Calculated properties

With HSE06@PBE, we obtain for Rb2LiRhBr6 (P-3m1) (on the lattice of Rb2LiRhCl6) a calculated minimum direct band gap of 2.704 eV. Calculations on ordered Ge0.25Si0.75 (No. 160) with HSE03 yield a calculated minimum direct band gap of 1.554 eV. With PBE0@PBE, we obtain for ordered Sn0.5Ge0.5Se0.5Te0.5 (No. 160) a calculated minimum direct band gap of 1.092 eV. Calculations on In2AlP3 (No. 119) with PBEsol+D3 yield a calculated minimum direct band gap of 1.060 eV. Calculations on MgGeZnO3 (No. 156) (at the lattice parameters of MgCdZnO3) with PBE0 yield a calculated minimum direct band gap of 2.716 eV. With PBEsol, we obtain for ScAl3O6 (R3) a calculated minimum direct band gap of 5.240 eV. With HSE06@PBE, we obtain for GeSi4C5 (Cm) (at 4 GPa) a calculated minimum direct band gap of 2.931 eV. With GW (G₀W₀@PBEsol), we obtain for CaSnO3 (calcium stannate) (No. 221) (at the lattice parameters of PbSnO3) a calculated minimum direct band gap of 3.113 eV. In the lab, AlF3 (R-3c) shows a band gap of 11.0 eV (approximate value). Calculations on AlF3 (Pm-3m) (started as R32) with GW (G₀W₀@PBEsol) yield a calculated minimum direct band gap of 13.06 eV. In experiments on unstrained LiCuIn2Se4 (alloy, I-42d), the band gap is 1.5 eV. With HSE06, we obtain for LiCuIn2Se4 (No. 82) (under biaxial strain of -2.4% in the (001) plane) a calculated minimum direct band gap of 1.342 eV. With r²SCAN, we obtain for a sheet of W3S4Se2 (+1.2% biaxial strain in its plane) a calculated minimum direct band gap of 1.682 eV. With HSE06@PBE, we obtain for Ba2PbSn3O9 (No. 123) (shear strain of +3.6% between the [100] and [001] directions) a calculated minimum direct band gap of 2.819 eV.